Calculated properties

Crystal & Space group & Theory & Mean atomic volume [A^3/atom] & expt. \\
\hline
Li4CrN3 & Ibca & r2SCAN meta-GGA & 9.2 & - \\
Be₂Co₂Th & I4/mmm & r2SCAN meta-GGA & 13.7 & - \\
Pt6CuBe & Fm-3m & r2SCAN meta-GGA & 14.2 & - \\
TaBe4C3 & P3m1 & r2SCAN meta-GGA & 7.9 & - \\
Ba3Sb2 & Cmcm & r2SCAN meta-GGA & 47.2 & - \\
Rh₂SnV & Fm3̄m & DFT (PBE) & 15.7 & volume 14.84 Å³/atom (diffraction) \\
F₄InLi & P3 & r2SCAN meta-GGA & 12.3 & F4InLi (Pbcn): volume 11.54 Å³/atom (diffraction) \\
Li₂Si₂Y & P4/mmm & DFT (PBE) & 18.5 & - \\
CaCsH₃O₃ & P1 & r2SCAN+rVV10 & 13.1 & - \\
Gd₂Ge₂Ni & C2/m & r2SCAN meta-GGA & 20.2 & - \\
F₅LiNa₄ & R3̄m & r2SCAN meta-GGA & 11.3 & - \\
FeMo₂O₈Rb & P3̄m1 & HSE06 hybrid DFT & 18.1 & - \\
CoRh & Pmma & DFT (PBEsol) & 12.1 & - \\
Ti2SnB2 & P-6m2 & DFT (PBE) & 12.9 & - \\
P₂SrZn₂ & P3̄m1 & LAK & 21.2 & - \\
B₆Pt₃Sc₈ & Cmmm & r2SCAN meta-GGA & 14.3 & - \\
B₂O₈V₃ & C2/m & DFT (PBE) & 8.5 & - \\
Ag₂CaSr₂ & P4/mbm & r2SCAN meta-GGA & 32.8 & - \\
CdCeO₈V₂ & I4̄m2 & r2SCAN meta-GGA & 13.5 & - \\
B₂CoNi₂ & C2/m & r2SCAN meta-GGA & 8.3 & - \\
B₂BeC₂ & P3̄m1 & r2SCAN meta-GGA & 7.9 & - \\
alpha-HgI₂ & - & vdW-DF3-opt2 & 40.1 & volume 39.46 Å³/atom (diffraction) \\
CdMgN₆W₃ & R3 & DFT (PBE) & 11.6 & - \\
MoO₆Sr₂Ta & I4/m & r2SCAN+U & 13.1 & - \\